Compound & Symmetry & Case & observed & Functional & Theoretical VBM–CBM gap [eV] \\
\hline
cubic strontium pyrotantalate (Sr$_2$Ta$_2$O$_7$) & Fd$\bar{3}$m, No. 227 & lattice fixed to that of Ca$_2$Ta$_2$O$_7$ & unstrained Sr2Ta2O7 (Cmcm): band gap = 4.5 eV & PBE & 1.6 \\
trigonal MgZn$_5$O$_6$ (magnesium zinc oxide) & P3m1, No. 156 & -2% uniaxial strain parallel to [1$\bar{1}$00] & - & HSE06@PBE & 2.8 \\
Ga2AlSbAs2 & I-4m2 & - & - & HSE06@PBE & 1.0 \\
Ag2Ga & P-62m & at 6 GPa & - & rSCAN & 0.0 \\
wurtzite magnesium telluride & P6$_3$mc, No. 186 & (10$\bar{1}$0) in-plane biaxial strain of +4.5%, no out-of-plane cell relaxation & unstrained MgTe (β, wurtzite, P63mc): band gap = 3.49 eV (direct) & PBE & 1.9 \\
Ba2YNbO6 & Fm-3m & +1% biaxial strain in the (111) plane, other dimensions held & unstrained Ba2YNbO6 (Fm-3m): band gap = 3.8 eV (powder, diffuse reflectance) & HSE06@PBE & 4.7 \\
TiSeTe & P-6m2 & - & - & r²SCAN & 0.0 \\
trigonal intermetallic GaAl$_2$ & P$\bar{3}$m1, No. 164 & - & - & LDA & 0.0 \\
alpha-germanium selenide & Pnma, No. 62 & (100) in-plane biaxial strain of -2.4%, no out-of-plane cell relaxation & unstrained GeSe (orthorhombic, Pnma): band gap = 1.16 eV & HSE06@PBE & 0.6 \\
tetragonal hafnia & - & - & HfO2 (phase not stated): band gap = 6.0 eV & revTPSS & 4.7 \\
α-Ga2O3 & R-3c & +1.5% uniaxial strain along [1-100] & unstrained Ga2O3 (α, corundum, R-3c): band gap = 5.1 eV & GW (G0W0 from PBE) & 4.4 \\
Ba$_3$SnO$_4$ (barium tin oxide) & - & two-dimensional crystal, +2% uniaxial strain along the shortest lattice vector & - & PW91 & 1.0 \\
orthorhombic GaAl$_2$P$_3$ (gallium aluminum phosphide) & Imm2, No. 44 & - & - & optB88-vdW & 1.8 \\
c-boron phosphide & - & - & band gap = 2.0 eV (adamantine, 300 K) & GW (G0W0 from PBE) & 1.9 \\
hexagonal InBN$_2$ & P$\bar{6}$m2, No. 187 & lattice fixed to that of GaBN$_2$ & - & rev-vdW-DF2 & 0.0 \\
NiPt & Pm-3m & on the lattice of NiHg & unstrained Pt0.5Ni0.5 (alloy, disordered fcc, Fm-3m): band gap = 0 eV (a metal, no gap) & PBE & 0.0 \\
hexagonal gadolinia & - & - & Gd2O3 (Ia-3): band gap = 5.3 eV (approximate) & PBE & 3.0 \\
tetragonal ZrTiCo$_2$As$_2$ (zirconium titanium cobalt arsenide) & P$\bar{4}$m2, No. 115 & - & - & PBE0 & 2.5 \\
PbZrO3 & Amm2 & -0.8% biaxial strain in the (001) plane & - & LAK & 3.3 \\
orthorhombic TiGeSi$_2$O$_8$ & Immm, No. 71 & biaxially strained by -2% in the (100) plane & - & r²SCAN & 2.1 \\
monoclinic Cd$_6$SSe$_5$ & Cm, No. 8 & - & - & r²SCAN & 1.1 \\
trigonal Mg$_2$Cd$_4$Se$_3$Te$_3$ & P3m1, No. 156 & lattice fixed to that of Mg$_2$Zn$_4$Se$_3$Te$_3$ & - & PBE & 0.6 \\
trigonal In$_2$AlAs$_3$ (indium aluminum arsenide) & P3m1, No. 156 & - & - & TASK & 1.4 \\
rhombohedral CeC$_3$O$_6$H$_3$ & R3m, No. 160 & (0001) in-plane biaxial strain of +2%, no out-of-plane cell relaxation & - & PBEsol & 0.0 \\